{"formula": "MnFe₂Al", "sg": "I4/mmm", "case": "indium substitutional on manganese, 1 out of 8", "xc": "GGA-PBEsol", "lattice constant a [Å]": 3.991, "lattice constant c [Å]": 5.642, "mean distance from the doped site to its 8 nearest neighbours [Å]": 2.526, "change in volume per atom [%]": 2.559}
{"formula": "Y₃NiZn₂", "sg": "P2/m", "xc": "r²SCAN", "lattice constant a [Å]": 4.968, "lattice constant b [Å]": 3.495, "lattice constant c [Å]": 7.774, "density [g/cm³]": 5.923, "mean distance to the nearest neighbour [Å]": 2.966, "mean distance from Y to its 14 nearest neighbours [Å]": 3.229}
{"formula": "SrPdP", "sg": "P2₁3", "xc": "r²SCAN", "lattice constant a [Å]": 6.425, "density [g/cm³]": 5.635, "mean distance to the nearest neighbour [Å]": 2.599, "shortest distance between two atoms [Å]": 2.345}
{"formula": "VRh₆Al", "sg": "P4/mmm", "xc": "r²SCAN", "lattice constant a [Å]": 5.362, "lattice constant c [Å]": 3.765}
{"formula": "ordered PbS₀.₄Se₀.₆", "sg": "C2/m", "xc": "GGA-PBEsol", "lattice constant a [Å]": 7.366, "lattice constant b [Å]": 4.261, "lattice constant c [Å]": 17.57}
{"formula": "Zr₂WTi₂C₅", "sg": "R-3m", "xc": "r²SCAN", "lattice constant a [Å]": 3.170, "lattice constant c [Å]": 38.89}
{"formula": "Ba₅Sr₄Ca₄", "sg": "P-1", "case": "magnesium substitutional on strontium, 1 out of 8", "xc": "r²SCAN", "lattice constant a [Å]": 4.885, "lattice constant b [Å]": 12.20, "lattice constant c [Å]": 12.22, "mean distance from the doped site to its 14 nearest neighbours [Å]": 4.303, "change in volume per atom [%]": -2.945}
{"formula": "YInSe₃", "sg": "P3m1", "xc": "r2SCAN+D3(BJ)", "lattice constant a [Å]": 4.145, "lattice constant c [Å]": 9.668}
{"formula": "MoNi7", "sg": "P-6m2", "xc": "r²SCAN", "lattice constant a [Å]": 5.001, "lattice constant c [Å]": 4.066}
{"formula": "BaMg₆Sn₂", "sg": "P4/mmm", "case": "silver substitutional on magnesium (14-fold site), 1 out of 24", "xc": "r²SCAN", "lattice constant a [Å]": 4.773, "lattice constant c [Å]": 10.38, "mean distance from the doped site to its 14 nearest neighbours [Å]": 3.240, "change in volume per atom [%]": -1.232}
{"formula": "kesterite CZTSe", "xc": "r²SCAN", "lattice constant a [Å]": 5.704, "lattice constant c [Å]": 11.37, "experiment": "a = 5.692, c = 11.344 Å (powder X-ray diffraction)"}
{"formula": "Ti8C3N4", "sg": "C2/m", "case": "B substituting for C (site 2 of 2), 1 in 6", "xc": "r²SCAN", "lattice constant a [Å]": 8.545, "lattice constant b [Å]": 8.559, "lattice constant c [Å]": 6.041, "mean distance from the doped site to its 6 nearest neighbours [Å]": 2.163, "change in volume per atom [%]": 0.739}